Task: estimate the rev-vdW-DF2 result for NiGa2S4 (C2/m).
Answer: calculated band gap 0.0 eV
When NiGa2S4 (trigonal layered, P-3m1) is measured, the optical gap is 1.5 eV (single crystal, reflectance with Kramers-Kronig analysis).

Task: estimate the HSE06 result for orthorhombic InB4P4Sb (Imm2).
Answer: calculated band gap 0.0 eV

Task: estimate the r2SCAN result for Sr2AuAsO6 (C2/m).
Answer: calculated band gap 1.9 eV

Q: What does PBEsol give for Ti2Ni2SiGe (P21/m) (at 8 GPa)?
A: The calculated band gap is 0.0 eV.

Task: estimate the mBEEF result for tetragonal Co5Al4 (I4/mmm) (remark: doubtful).
Answer: calculated band gap 0.0 eV

Task: estimate the r2SCAN result for Hf2Al2C3 (C2/m) (on the lattice of Hf2V2C3).
Answer: calculated band gap 0.0 eV

Q: What does HSE06+D3(BJ) give for orthorhombic CdTe (cadmium(II) telluride) (Pnma) (on the lattice of HgTe)?
A: The calculated band gap is 1.7 eV.
In experiments on unstrained CdTe (sphalerite, F-43m), the band gap is 1.5 eV (at Γ).

Q: What does HSE06 give for RbGaAsH (P63mc)?
A: The calculated band gap is 1.9 eV.

Task: estimate the PBEsol result for monoclinic Na6CdSn2 (C2/m) (-1% biaxial strain in the (100) plane).
Answer: calculated band gap 0.0 eV

Task: estimate the HSE06 result for tetragonal BaRuO4 (I41/amd).
Answer: calculated band gap 2.4 eV

Q: What does HSE06+D3(BJ) give for monoclinic NbSn2Se6 (C2/m) (at 1 GPa)?
A: The calculated band gap is 0.0 eV.

Q: What does HSE06+D3 give for monoclinic C2N2O6Se2 (C2/c)?
A: The calculated band gap is 5.0 eV.

Q: What does WC give for orthorhombic La3Pd4Cu4 (Immm)?
A: The calculated band gap is 0.0 eV.

Task: estimate the r2SCAN result for Cs2Na2HfS4 (C222).
Answer: calculated band gap 3.6 eV

Task: estimate the WC result for cubic Pt7Cu (Fm-3m) (at 5 GPa).
Answer: calculated band gap 0.0 eV

Q: What does M06-HF give for monoclinic La2NSeF (C2/m)?
A: The calculated band gap is 7.9 eV.